{"compound": "γ-titanium monoaluminide", "space_group": "P4/mmm, #123", "method": "LAK", "spin moment of Ti [μB]": 0.61}
{"compound": "strontiofluorite (strontium difluoride)", "system": "single point on the r2SCAN geometry", "expt.": "refractive index 1.442 (C1, at 589 nm)", "method": "PBEsol", "remark": "on the structure from r²SCAN, of the electrons alone, at long wavelengths", "refractive index": 1.51, "birefringence": 0.000}
{"compound": "Pb3O4", "space_group": "P42/mbc", "expt.": "formation enthalpy -1.086 eV/atom (298 K)", "method": "MS2", "energy of formation [eV per atom]": -1.00}
{"compound": "hexagonal beryllium", "space_group": "P63/mmc, #194", "expt.": "volume 8.11 Å³/atom (diffraction)", "method": "MS2", "volume [Å³ per atom]": 7.8}